First-principles data

crystal  symmetry  system  method  remark  highest zone-center phonon frequency [cm⁻¹]  experiment
GeSiCSn  No. 9  P = 10 GPa  DFT-LDA  without LO-TO splitting  833  -
C40 VSi₂  -  -  GGA-PBEsol  without LO-TO splitting  427  -
TaNb2Mn  Immm  -  MACE-MPA-0 (machine-learned potential)  without LO-TO splitting  262  -
AlZr₅  No. 65  using the Zr₅In cell parameters  HSE  without LO-TO splitting  228  -
MoLiRb₂F₆  No. 225  using the K₂LiMoF₆ cell parameters  GGA-PBEsol  without LO-TO splitting  544  -
InSBr  No. 156  -  rev-vdW-DF2  without LO-TO splitting  269  -
Al₃CoTa₂  No. 166  ε_[11-20] = +1%, uniaxial  r²SCAN  without LO-TO splitting  549  -
GaCo₂Ti₃  No. 123  -  GGA-PBEsol  without LO-TO splitting  286  -
BTe  Fmm2  -  HSE06+D3  without LO-TO splitting  965  -
AlScPAs  No. 160  under biaxial strain of +1% in the (11-20) plane, other dimensions fixed  r²SCAN  without LO-TO splitting  411  -
D022 Al₃Nb  -  (110)-plane biaxial strain: -0.8%  optB88-vdW  without LO-TO splitting  347  -
TaInO₄  No. 12  ε_[010] = +0.75%, uniaxial  GGA-PBEsol  without LO-TO splitting  896  unstrained TaInO4 (P2/c): highest zone-centre phonon 829 cm⁻¹ (powder, Raman scattering)
Te  No. 152  P = 1 GPa  GGA-PBEsol  without LO-TO splitting  126  Te (P3221) at ambient pressure: highest zone-centre phonon 141 cm⁻¹ (Raman at room temperature)
Mo₄W₃Nb₂  No. 164  -  HSE  without LO-TO splitting  261  -
ZnKSb  No. 216  -  DFT-LDA  without LO-TO splitting  182  -
MgCd4S3Te2  R3m  on the lattice of MgZn4S3Te2  r²SCAN  without LO-TO splitting  386  -
AuBa₂P  No. 166  -  PBEsol+D3  without LO-TO splitting  198  -
Mg₄SSe₂Te  No. 115  ε_[110] = -1.6%, uniaxial  GGA-PBEsol  without LO-TO splitting  338  -
Ag3AuTeSe  R3  +1.6% biaxial strain in the (0001) plane, other dimensions held  GGA-PBEsol  without LO-TO splitting  196  -
PbMg₂SiP₄  No. 82  -  GGA-PBEsol  without LO-TO splitting  459  -
Na₂SiN₂  No. 12  -  PET-OMat-S (machine-learned potential)  without LO-TO splitting  1229  -
Pt₃SnGe₂  No. 191  -  HSEsol  without LO-TO splitting  255  -
CrCl₃  No. 167  using the MoCl₃ cell parameters  HSE  without LO-TO splitting  315  -
GaAlCaPo₄  No. 23  -  HSE  without LO-TO splitting  293  -